compound, space group, system, method, remark, result, observed
Hf4Zr2AlAs2, "Amm2, no. 38", -, DFT (LDA), doubtful: it includes the strain energy of another functional's geometry, "energy of mixing ΔE_mix (reference states: Zr6AlAs2 and Hf6AlAs2, both in space group P-62m) 27.81 meV atom⁻¹", -
Mn3CoAl4, "P4/mmm, no. 123", "Ge replacing Al (Ge_Al) (12-fold site), 1 in 16", r2SCAN+rVV10, -, DOS within ~0.4 eV of EF 0.454 states/eV per atom; DOS spin polarization near EF -28.64 %; net μ_spin per cell 31.31 μ_B; largest local magnetic moment (spin contribution) 2.848 μ_B, -
Ir4Rh4Ni, -, "(110)-oriented film, about 11 Å thick (on the ordered crystal's own axes)", DFT-HSE06, -, work function φ 5.3 eV, -
Zr6CN2, "P-31m, no. 162", "neutral interstitial C (C_i), 27-atom cell", DFT (LDA), -, DOS within ~0.4 eV of EF 0.678 states/eV per atom, -
(110) Sc2FeAg surface, "P4/mmm, no. 123", 8.8 Å film, PET-OMat-S (machine-learned potential), -, surface energy γ 1.3 J m⁻², -
YPdBi2, P4/nmm, -, DFT-r2SCAN, -, cell volume per atom 25 Å³/atom, -
Mn4Co3Ni, "P4/mmm, no. 123", -, DFT-r2SCAN, -, DOS within ~0.2 eV of EF 0.624 states/eV per atom; DOS spin polarization near EF 84.45 %; largest local magnetic moment (spin contribution) 3.469 μ_B, -
(11-20) TiV3C2P2 surface, "P3m1, no. 156", 4.6 Å film, DFT (LDA), -, work function φ 4.7 eV, -
HgGa2Te2Se2, P1, -, DFT-r2SCAN, -, cell length a 5.980 Å; lattice parameter b 6.054 Å; cell parameter along the c axis 7.021 Å; calculated density 6.058 g/cm^3; mean distance to the closest neighbouring atom 2.531 Å; average distance from Ga to its 4 nearest neighbors 2.536 Å, -
(11-20) CoAg surface, "P3m1, no. 156", 5.4 Å film, MACE-MPA-0 (machine-learned potential), -, surface energy γ 1.1 J m⁻², -
hafnium(IV) nitride (Hf3N4), "C2/m, no. 12", -, PET-MAD-S 1.6 (machine-learned potential), -, cell volume per atom 13 Å³/atom, Hf3N4 (I-43d): volume = 10.75 Å³/atom (diffraction)
ordered Nb2In0.5Ga0.5B, "P-6m2, no. 187", "Cd replacing In (Cd_In), 1 in 4", DFT-r2SCAN, -, cell length a 3.223 Å; cell parameter along the c axis 14.09 Å; average distance from the dopant site to its 12 nearest neighbors 3.135 Å; volume change per atom 0.034 %, -
Pt2Ni3Cu5, P-6m2, -, DFT-PBEsol, -, DOS within ~0.4 eV of EF 1.022 states/eV per atom; Voigt–Reuss–Hill shear modulus 79.42 GPa; VRH Young's modulus 211.4 GPa; elastic stiffness constant C11 361.7 GPa; elastic stiffness constant C12 166.6 GPa; elastic stiffness constant C13 121.5 GPa, -
Cu2GeSSe2, "Cmc2_1, no. 36", -, r2SCAN+rVV10, doubtful, hole effective mass mh* harmonically averaged over directions 0.988 m0, -
ScPtSn, -, "(110) film, about 9 Å thick, with Ni for the outermost Pt", rMS-RPBEl, -, DOS within ~0.2 eV of EF 0.554 states/eV per atom, -
(10-11) Zr3O2 surface, "R-3c, no. 167", 6.9 Å film, r2SCAN+D3(BJ), -, surface energy γ 2.1 J m⁻², -